First-principles data

According to r²SCAN, ZnO [F-43m] (+2% biaxial strain in the (001) plane) has a volume of 12.0 A^3/atom. In the lab, unstrained ZnO (P63mc) shows a volume of 11.80 Å³/atom (diffraction).
At the GGA-PBEsol level, Na2HgO2 [I4/mmm] (-1.5% biaxial strain in the (001) plane) shows an average electron effective mass of 0.62 m₀.
According to PBEsol+D3(BJ), InAl2P3 [Imm2] has a volume of 21.6 A^3/atom.
At the GGA-PBEsol level, tetragonal diplatinum silicide (at 7.5 GPa) shows a bulk modulus B of 268 GPa.
According to revPBE+D3, Cu3AlIn2O6 [C2/m] (remark: doubtful) has a mh* (harmonic average over directions) of 5.115 m₀.
According to SCAN, Mo3Ni [Pm-3m] has a volume of 14.2 A^3/atom.
According to MACE-MPA-0 (machine-learned potential), NbPt [P6_3/mmc] (remark: without LO-TO splitting) has a highest phonon wavenumber at q = 0 (without LO–TO splitting) of 182 cm-1.
According to GGA-PBE, WGeC2 [P-4m2] has a DOS within ~0.2 eV of EF of 0.484 states/eV per atom and an average Fermi velocity of 5.490 10⁵ m/s.
According to PET-MAD-S 1.6 (machine-learned potential), AlB2-type tantalum diboride (-3% biaxial strain in the (11-20) plane, other dimensions held) has an energy difference ΔE with respect to the unstrained lattice of 34.32 meV/atom and a mean in-plane stress (negative in compression) of -21.46 GPa.
According to GGA-PBEsol, Nb2Zr2CN [P4mm] has a bulk modulus B of 195 GPa.
At the GGA-PBEsol level, O3-NaRhO2 [R-3m] shows a stiffness matrix element C33 of 162.7 GPa, a stiffness matrix element C44 of 57.62 GPa, a ν (Hill average) of 0.270, a polycrystalline P-wave velocity of 6.052 km/s, a transverse sound velocity vt of the polycrystalline aggregate of 3.395 km/s and a Debye temperature ΘD from the average sound velocity of 509.2 K.
At the DFT-LDA level, ordered Cs0.75Na0.25Cl [Pm-3m] shows an average electron effective mass of 0.45 m₀.
According to GGA-PBEsol, zinc-blende gallium(III) antimonide (+2% biaxial strain in the (001) plane, other dimensions held) has a mean nearest-neighbour (NN) spacing of 2.681 angstrom, a minimum first-shell coordination distance d_min of Ga of 2.681 angstrom and a maximum first-shell bond length around gallium of 2.681 angstrom.
According to r²SCAN, Hf2CO [R3m] has a volume of 15.3 A^3/atom.
According to r²SCAN, wurtzite cadmium(II) telluride [P6_3mc] has an average electron effective mass of 0.10 m₀. Experiment gives CdTe (F-43m) an electron mass of 0.096 m_e.
According to rev-vdW-DF2, rock-salt lanthanum monosulphide (+2% biaxial strain in the (001) plane) has a volume of 25.9 A^3/atom. As measured, unstrained LaS (Fm-3m) has a volume of 25.08 Å³/atom (diffraction).